Simulation summary

We ran PET-OMAD-S+D3(BJ) (machine-learned potential) on C2HfSi in P3m1 (+1% axial strain in the [0001] direction) and found that its cell volume per atom is 12.8 Å^3/atom.
We ran r2SCAN on InIrRhTi in I-4m2 and found that its cell volume per atom is 15.6 Å^3/atom.
We ran r2SCAN+SOC on NbMoRuC in P-6m2 and found that its cell volume per atom is 13.3 Å^3/atom.
We ran PET-OMat-S (machine-learned potential) on LiNbO3-type magnesium metasilicate (at p = 3 GPa) and found that its cell volume per atom is 8.5 Å^3/atom. In the lab, MgSiO3 (Pbca) at ambient pressure shows a volume of 10.39 Å³/atom (diffraction).
When H2S3SeY2 in Pm is calculated with PET-OMat-S+D3(BJ) (machine-learned potential), the cell volume per atom is 21.4 Å^3/atom.
We ran r2SCAN+SOC on wurtzite-derived MoN4Zn3 and found that its cell volume per atom is 12.1 Å^3/atom. In the lab, it shows a volume of 12.33 Å³/atom (295 K, diffraction).
When HfS8SnV2 in P2/m is calculated with r2SCAN+D3(BJ), the cell volume per atom is 20.2 Å^3/atom.
We ran PET-MAD-S 1.6 (machine-learned potential) on Hg2Zn3S4Se in I-4m2 and found that its cell volume per atom is 22.6 Å^3/atom.
When Ge2Te3 in R-3m is calculated with rev-vdW-DF2, the cell volume per atom is 27.5 Å^3/atom.
We ran LDA on Bi2P2TiZr3 in P3m1 and found that its cell volume per atom is 20.2 Å^3/atom.
When MgSiAs2 in Pna21 is calculated with PET-MAD-S 1.6 (machine-learned potential), the cell volume per atom is 23.6 Å^3/atom.
We ran PBEsol on CuPt2Zr in I4/mmm and found that its cell volume per atom is 15.4 Å^3/atom.
We ran PET-OMat-S (machine-learned potential) on Al2GaN4Sc in Pmm2 (biaxial ε∥ = +3%, (001) plane) and found that its cell volume per atom is 12.1 Å^3/atom.
When Fe2MgO3 in C2/m is calculated with PBEsol (remark: not the ground state), the cell volume per atom is 9.4 Å^3/atom.
When AlMoSi in P3212 is calculated with PET-OMat-S (machine-learned potential), the cell volume per atom is 14.4 Å^3/atom.
We ran PET-OMAD-S (machine-learned potential) on BrClCs4H2 in P2/m (at p = 6 GPa) and found that its cell volume per atom is 27.3 Å^3/atom.
We ran PET-OMat-S+D3(BJ) (machine-learned potential) on As4BeMgSn2 in I-4 and found that its cell volume per atom is 24.5 Å^3/atom.
When AsBaK in F-43m is calculated with HSE06, the cell volume per atom is 39.6 Å^3/atom.
We ran PBEsol on AlCu4Mg3 in P4/mmm and found that its cell volume per atom is 14.4 Å^3/atom.
We ran r2SCAN on YPdZnGe2 in I-4m2 and found that its cell volume per atom is 18.0 Å^3/atom.
We ran HSE06 on Al2AuTi3 in P4/mmm and found that its cell volume per atom is 16.2 Å^3/atom.
When In5AlN6 in Cmmm is calculated with r2SCAN, the cell volume per atom is 12.0 Å^3/atom.
When AuLaSn in P63mc is calculated with HSE06, the cell volume per atom is 26.1 Å^3/atom.
When ordered Sn0.25Ge0.375Si0.375 in R3m is calculated with SevenNet-0 (machine-learned potential), the cell volume per atom is 25.0 Å^3/atom.